DFT results

ordered W0.5Mo0.5SSe (P-6m2), at 6 GPa by PBE+D3(BJ) → lattice constant a 3.161 Å, lattice constant c 11.83 Å, density 8.139 g/cm³, mean distance to the nearest neighbour 2.450 Å, shortest distance from Se to its first shell of neighbours 2.507 Å, longest distance from Se to its first shell of neighbours 2.507 Å
ordered Sn0.5Ge0.5 (I2_12_12_1), -2.4% biaxial strain in the (001) plane by DFT-PBEsol → lattice constant a 5.959 Å, lattice constant b 5.963 Å, lattice constant c 12.48 Å, density 5.732 g/cm³, mean distance to the nearest neighbour 2.555 Å, shortest distance from Sn to its first shell of neighbours 2.611 Å
Hf2ZrMoN4 (P4mm) by DFT-PBE → lattice constant a 3.186 Å, lattice constant c 9.034 Å, density 10.87 g/cm³, mean distance to the nearest neighbour 2.199 Å
As2 S6 Sn1 Tl2 (P-3), +1.2% biaxial strain in the (0001) plane by DFT-r2SCAN → lattice constant a 6.795 Å, lattice constant c 7.246 Å, density 4.984 g/cm³, mean distance to the nearest neighbour 2.475 Å, shortest distance from S to its first shell of neighbours 2.259 Å, longest distance from S to its first shell of neighbours 2.259 Å [experiment: unstrained As2 S6 Sn1 Tl2 (P-3): a = 6.706 Å (single crystal, 293 K, single-crystal X-ray diffraction); unstrained As2 S6 Sn1 Tl2 (erniggliite, P-3): density = 5.24 g/cm³ (X-ray density)]